Calculated properties

| crystal | symmetry | system | functional | remark | result | experiment |
|---|---|---|---|---|---|---|
| LaOI | P4/nmm, #129 | - | DFT-HSE06 | - | calculated smallest direct gap 4.558 eV | optical gap = 4.82 eV (powder, diffuse reflectance edge) |
| rucklidgeite (PbBi2Te4) | R-3m | sheet, 2 layers | r²SCAN+rVV10 | - | average nearest-neighbour interatomic distance 3.133 Å; separation of the outermost nuclei along the surface normal 25.67 Å; avg. interlayer spacing 14.33 Å | - |
| Rb2CaHfSe4 (010) | C2/m, #12 | thickness t = 4.0 Å | DFT (LDA) | - | electron affinity χ 2.7 eV | - |
| Zr2CN (11-20) | R-3m, #166 | thickness t = 8.2 Å | DFT-PBE | - | work function 3.1 eV | - |
| H4MnO2Cl2 | C2/m, #12 | - | DFT-PBE | - | largest atomic spin magnetic moment 4.390 Bohr magnetons | - |
| ordered SnS1.5Se0.5 | Cm, #8 | neutral S-on-Se antisite (S_Se) (site 2 of 2), 24-atom cell, μi = μi(pure element) | r²SCAN+rVV10 | doubtful: it includes the strain energy of another functional's geometry | E_f -0.3 eV | - |
| GaAl6SiAs8 | P1, #1 | two dopants in close proximity | DFT-PBEsol | - | closest separation of the Si atom pair 4.042 Å | - |
| MoSeTe | P-6m2, #187 | N-on-Se substitution (N_Se), 1 in every 8 substituted | rVV10 | - | lattice constant a 3.447 Å; c-axis length 13.68 Å; average nearest-neighbor distance at the 3-coordinate dopant site 2.026 Å; change in average atomic volume -1.470 % | - |
| CuAu | C2/m | - | PET-MAD-S 1.6 (machine-learned potential) | - | heat of formation 0.0 eV/atom | CuAu (phase not stated): formation enthalpy = -4.46 kcal/mol (298.15 K) |
| Al | - | neutral Al self-interstitial (Al_i), 36-atom cell, μi = μi(pure element) | MACE-MPA-0 (machine-learned potential) | - | E_f 2.4 eV | - |
| CoB (001) | Pnma, #62 | thickness t = 5.8 Å | DFT-PBEsol | - | work function 5.2 eV | - |
| W2MoN3 | P-62m, #189 | - | PET-MAD-S 1.6 (machine-learned potential) | without LO-TO splitting | highest-frequency Γ mode without LO–TO splitting 571 cm⁻¹ | - |
| ordered Ta0.5Nb0.5B (010) | Amm2, #38 | thickness t = 9.8 Å | DFT-PBEsol | - | average nearest-neighbour interatomic distance 2.082 Å; z_max − z_min of the slab's atomic positions 8.000 Å; minimum nearest-neighbour distance 1.783 Å | - |
| TiNiSi-type MnCoSi | - | - | DFT-PBE | - | lattice constant a 5.711 Å; b lattice parameter 3.652 Å; c-axis length 6.863 Å; theoretical density 6.587 g cm⁻³; average nearest-neighbour interatomic distance 2.343 Å; minimum nearest-neighbour distance 2.259 Å | a = 5.863, b = 3.689, c = 6.859 Å (polycrystal, 295 K, X-ray diffraction, on the paper's own axes) |
| Pt3TeSe5 | P3m1 | - | DFT (LDA) | - | near-Fermi-level density of states (DOS, window half-width ≈ 0.4 eV) 0.285 states/eV per atom | - |
| magnesite (MgCO3) | R-3c, #167 | Cd-on-Mg substitution (Cd_Mg), 1 in every 8 substituted | DFT-PBEsol | - | calculated width of the largest electronic gap close to EF 4.620 eV; calculated energy gap between occupied and unoccupied states 4.620 eV | - |